{"compound": "WNbO4", "space_group": "Cmmm", "system": "(010) surface, 14.1 Å film", "method": "GGA-PBEsol", "average nearest-neighbor distance [Å]": 1.963, "film thickness measured between the outermost atomic centers [Å]": 13.73, "smallest interatomic separation [Å]": 1.867}
{"compound": "CrB-type YGe", "space_group": "Cmcm", "system": "(010) surface, 21.5 Å film", "method": "SCAN", "remark": "doubtful: it includes the strain energy of another functional's geometry", "γ_surf [J m-2]": 1.06}
{"compound": "TiLaKO4", "space_group": "P4/nmm, tetragonal", "system": "(100)-oriented surface, slab thickness = 5.7 Å", "method": "HSE", "calculated E_gap [eV]": 3.85, "measured": "bulk TiLaKO4 (P4/nmm): band gap = 4.09 eV (powder)"}
{"compound": "GeSi7", "space_group": "Amm2", "system": "neutral H interstitial, 32-atom cell, Si-rich", "method": "GGA-PBE", "remark": "doubtful: it includes the strain energy of another functional's geometry", "defect formation enthalpy ΔH_f [eV]": 1.50}
{"compound": "ordered Sn0.5Ge0.5Se0.75Te0.25", "space_group": "Pm, monoclinic", "system": "ultrathin sheet, 2L", "method": "PBE0@PBE", "calculated direct band gap [eV]": 1.325}
{"compound": "AlZn", "space_group": "R-3m, rhombohedral", "system": "(11-20)-oriented surface, slab thickness = 8.6 Å", "method": "WC", "remark": "doubtful: the k-mesh, or the interpolation on it, may be too coarse", "density of electronic states g(E) within roughly 0.2 eV on either side of the Fermi level [states/eV per atom]": 0.335}
{"compound": "HfTiGe2Si2", "space_group": "F222", "method": "r²SCAN+SOC", "density of electronic states g(E) within roughly 0.2 eV on either side of the Fermi level [states/eV per atom]": 0.333}
{"compound": "ZrWN2", "space_group": "P-6", "method": "GGA-PBE", "density of electronic states g(E) within roughly 0.4 eV on either side of the Fermi level [states/eV per atom]": 0.166}
{"compound": "BiSb3Se3Te3", "system": "neutral point defect Se_Te (site 3 of 3) in a sheet, 20-atom cell, μ_i = μ_i(pure element)", "method": "PBEsol+D3(BJ)", "defect formation enthalpy ΔH_f [eV]": -0.26}
{"compound": "trirutile Bi2MgO6", "method": "r²SCAN0", "calculated E_gap [eV]": 2.09, "measured": "band gap = 1.8 eV (powder, optical band gap)"}
{"compound": "L10 ZnNi", "space_group": "P4/mmm, tetragonal", "system": "(110)-oriented surface, slab thickness = 9.6 Å", "method": "vdW-DF2", "remark": "doubtful: it includes the strain energy of another functional's geometry", "γ_surf [J m-2]": 1.43}
{"compound": "Pt3SeS5", "system": "ultrathin sheet", "method": "GGA-PBE", "formation energy [eV atom⁻¹]": -0.38}
{"compound": "CdS", "space_group": "I-4m2, tetragonal", "system": "ε_biaxial = +2%, strain plane (001)", "method": "r²SCANh", "calculated largest E_g near the Fermi energy [eV]": 1.952, "calculated energy gap between occupied and unoccupied states [eV]": 1.952, "measured": "unstrained CdS (hexagonal (greenockite)): band gap = 2.42 eV (direct)"}
{"compound": "fluorite-type PtGa2", "space_group": "Fm-3m", "method": "r²SCAN", "remark": "doubtful", "density of electronic states g(E) within roughly 0.4 eV on either side of the Fermi level [states/eV per atom]": 0.416}
{"compound": "Bi7Pt4Sb", "space_group": "R3, rhombohedral", "method": "GGA-PBEsol", "unit cell dimension a [Å]": 9.393, "c-axis lattice parameter [Å]": 11.76}
{"compound": "cubic SrF2", "space_group": "Fm-3m", "method": "LDA", "calculated largest E_g near the Fermi energy [eV]": 6.554, "calculated energy gap between occupied and unoccupied states [eV]": 6.554}